Compound; Space group; System; Method; Remark; Result; measured
rhombohedral BiSb3; #160; -; PBEsol; -; V/N 31 Å³/atom; -
orthorhombic barium titanate; -; neutral fluorine interstitial defect (F_i), 30-atom cell; PBE+U; -; "total magnetic moment per cell 1 Bohr magnetons; maximum local spin moment 0.452 Bohr magnetons"; -
hexagonal C2MoTa; #187; -; PBEsol; -; enthalpy of formation -0.2 eV per atom; -
orthorhombic ordered Ga0.4Al0.6P0.4As0.6(100); #44; 6.0 Å film; PBE; -; "mean NN distance 2.400 Å; height difference between the highest and lowest nuclei in the film 4.556 Å; minimum atomic pair distance r_min 2.341 Å"; -
orthorhombic IrO4Ta; #31; -; PBE; -; average DOS within approximately ±0.4 eV of the Fermi level 0.332 states/eV per atom; -
tetragonal CSi5(100); #119; 5.4 Å film, hydrogen-capped; r2SCAN+rVV10; -; calculated minimum direct band gap 0.482 eV; -
Br2FeI2Ni; -; isolated sheet; LDA; -; net spin moment 1.0 Bohr magnetons per atom; -
TiS2; P-3m1; neutral Ti vacancy, 27-atom cell, Ti-rich; r2SCAN+rVV10; doubtful: it includes the strain energy of another functional's geometry; formation enthalpy 7.9 eV; -
orthorhombic Pb2Se2SnTe(100); #44; 4.4 Å film; PBEsol; -; surface formation energy 0.2 J m⁻²; -
PbCdTe2; R-3m; (11-20) surface, 4.5 Å film; LDA; -; surface formation energy 0.3 J m⁻²; -
hexagonal MoNbSe4; #187; -; PBE+D3(BJ); -; average DOS within approximately ±0.4 eV of the Fermi level 0.394 states/eV per atom; -
cubic cesium hexafluoromanganate(IV); #225; -; PBE+U; -; maximum local spin moment 2.847 Bohr magnetons; -
CuAlSiSe4; C2; Mg substituting for Cu, 1 in 6; AM05; doubtful: it includes the strain energy of another functional's geometry; energy of substitution -1.8 eV; -
tausonite (strontium titanate); -; -; PBE; -; calculated VBM–CBM gap 1.8 eV; band gap 3.2 eV (cubic perovskite)
triclinic ordered BaSe0.75S1.25; #1; substitutional antimony on the sulfur site (SbS) (site 4 of 5), 1 in 15; r2SCAN+rVV10; doubtful: it includes the strain energy of another functional's geometry; energy of substitution 2.0 eV; -
rhombohedral gadolinium oxyfluoride; #166; neutral gadolinium self-interstitial (Gd_i), 24-atom cell; PBEsol; -; max. displacement of host atoms 0.160 Å; -
orthorhombic SnTi3(001); -; 7.0 Å film; PBE; doubtful: it includes the strain energy of another functional's geometry; surface formation energy 1.6 J m⁻²; -
rhombohedral CGeSi2(11-20); #160; 10.1 Å film; PBEsol; -; WF 4.5 eV; -
rhombohedral AlInO3; #148; substitutional chlorine on the oxygen site (ClO), 1 in 24; PBEsol; -; "calculated max. energy gap near EF 2.208 eV; calculated occupied-unoccupied gap 0.000 eV"; -
monoclinic S4SeSn3Te3Ti; #8; -; PBEsol; -; enthalpy of formation -0.5 eV per atom; -
vacancy-ordered double perovskite cesium tellurium chloride; -; -; PBEsol; -; "ε∞ (isotropic average) 3.399; orientationally averaged refractive index in the long-wavelength limit 1.844; linear birefringence (e-ray index minus o-ray index) 0.000"; -
ilmenite-type lithium tantalate(0001); -; 19.3 Å film; LDA; -; E_vac − E_CBM 2.7 eV; -
trigonal ordered Ga0.5Al0.5N(11-20); #156; 4.8 Å film; PBE; -; E_vac − E_CBM 3.9 eV; -
zinc telluride(110); -; 4.4 Å film; PBE; -; "mean NN distance 2.589 Å; height difference between the highest and lowest nuclei in the film 2.631 Å; minimum atomic pair distance r_min 2.589 Å"; -
hexagonal boron nitride; #187; -; mBJ; -; "calculated max. energy gap near EF 5.918 eV; calculated occupied-unoccupied gap 5.918 eV"; optical gap 6.04 eV (deep-UV cryogenic micro-photoluminescence of the exciton)
WMo2S2Se4; -; sheet; revPBE; -; E_vac − E_CBM 3.8 eV; -
Cd4SeS3; P-43m; -; r2SCAN; -; ΔE_mix vs. F-43m CdSe and F-43m CdS 4.351 meV atom⁻¹; -
orthorhombic MoP3TaW(010); #38; 6.5 Å film; PBEsol; -; surface formation energy 2.6 J m⁻²; -
MoReSe4; Cm; sheet, 1 layer; LDA; -; WF 4.6 eV; -
tetragonal CoMnPrSi2; #119; -; PBEsol; -; net spin moment 0.1 Bohr magnetons per atom; -
monoclinic ordered PbZr0.5Ti0.5O3; #6; -; r2SCANh; -; "calculated max. energy gap near EF 3.496 eV; calculated occupied-unoccupied gap 3.496 eV"; -
rhombohedral AsIMg2; #160; neutral arsenic vacancy (VAs), 28-atom cell; LDA; doubtful: a missing or small moment may come from starting with too little spin, or none; "total magnetic moment per cell 0.000 Bohr magnetons; maximum local spin moment 0.000 Bohr magnetons"; -